Calculated properties

CoGeHfLi (F-43m, No. 216)
functional: TASK
remark: doubtful
conduction-band effective mass: 1.10 m0

BiO6Sr2Ti (R-3, No. 148)
functional: hybrid DFT (HSE06)
remark: doubtful: it includes the strain energy of another functional's geometry
E_form: -2.47 eV/atom

Ge2IrPtSi2 (R-3m, No. 166), (0001)-plane biaxial strain: +1.2%
functional: DFT (r2SCAN)
out-of-plane strain ε⊥ for the (0001) orientation: -1.542 %

Sr3Zn (P4/mmm, No. 123)
functional: SCAN
DOS near EF (about ±0.2 eV): 0.938 states/eV per atom
mean magnitude of the group velocity on the Fermi surface: 3.520 10⁵ m/s

tetragonal BiBrO (P4/nmm, No. 129)
functional: vdW-DF2
conduction-band effective mass: 0.35 m0

B2CoO6Sr2 (C2/m, No. 12), (001)-plane biaxial strain: -1.5%
functional: hybrid DFT (HSE06)
largest on-site spin moment: 2.732 Bohr magnetons

Mg2Sc6N (Fm-3m)
functional: hybrid DFT (HSE06)
remark: without LO-TO splitting
highest-frequency Γ mode without LO–TO splitting: 399 cm^-1

CuEu (P63/mmc, No. 194)
functional: DFT (r2SCAN)
transverse sound velocity vt of the polycrystalline aggregate: 1.471 km s⁻¹
Debye temperature from elastic constants: 162.7 K

B2CoFe2 (P4/mbm, No. 127)
functional: DFT-LDA
remark: doubtful: it relaxed to a cell whose proportions differ from the given one's by over 8%
transverse sound velocity vt of the polycrystalline aggregate: 4.355 km s⁻¹
Debye temperature from elastic constants: 729.2 K

O3PbZr (Amm2, No. 38), under +4.5% shear between [100] and [010]
functional: DFT (r2SCAN)
conduction-band effective mass: 0.36 m0

LuOSi (R-3m, No. 166), under +3.38% shear between [11-20] and [1-100]
functional: LAK
directional harmonic mean hole mass ⟨1/mh*⟩⁻¹: 0.659 m0
strain energy: 4.211 meV atom⁻¹
τ_shear: 2.447 GPa

Al2Ga2N7Sc3 (R3m, No. 160)
functional: hybrid DFT (HSE06)
calculated minimum direct energy gap: 3.155 eV

Co3MoSi4 (R3, No. 146)
functional: PET-OMat-S (machine-learned potential)
bulk elastic modulus: 184 GPa

F3Ir (R-3c, No. 167)
functional: WC
remark: doubtful
conduction-band effective mass: 8.68 m0

2H-GaS, -0.75% uniaxial strain parallel to [11-20]
functional: r2SCAN+D3(BJ)
V/N: 21.4 Å3/atom
expt.: unstrained GaS (P63/mmc): volume 21.57 Å³/atom (diffraction)

Ag3Ti2 (I4/mmm, No. 139), under an applied pressure of 10 GPa
functional: HSEsol
V/N: 15.6 Å3/atom

Al4CoCuNi2 (P4mm, No. 99)
functional: PBEsol+SOC
DOS near EF (about ±0.2 eV): 0.359 states/eV per atom
largest on-site spin moment: 0.468 Bohr magnetons
maximum magnitude of the site-projected orbital moment: 0.020 Bohr magnetons

C6H20Cl2N2O10 (C2/c, No. 15), under an applied pressure of 1.5 GPa
functional: rVV10
V/N: 7.9 Å3/atom
expt.: C6H20Cl2N2O10 (C2/c) at ambient pressure: volume 8.63 Å³/atom (150 K, diffraction)

C2GePTi4 (P-6m2, No. 187)
functional: DFT (PBEsol)
E_form: -1.01 eV/atom

Pb6S2SeTe3 (C2/m, No. 12), (001)-plane biaxial strain: -0.75%
functional: hybrid DFT (HSE06)
calculated energy band gap: 0.93 eV

C14H14Cl2ZnN2O (P-1, No. 2), in the unit cell of C14H14Cl2HgN2O
functional: HSE06+D3
remark: doubtful
conduction-band effective mass: 6.57 m0

C4MoTi3 (R-3m, No. 166)
functional: PET-MAD-S 1.6 (machine-learned potential)
E_form: -0.81 eV/atom

AuFPbSe (P4/nmm, No. 129), in the unit cell of AgPbSeF
functional: optB88-vdW
conduction-band effective mass: 0.38 m0

CdCu2Se4Sn (Ama2, No. 40)
functional: PET-OMAD-S (machine-learned potential)
transverse sound velocity vt of the polycrystalline aggregate: 1.608 km s⁻¹
Debye temperature from elastic constants: 187.1 K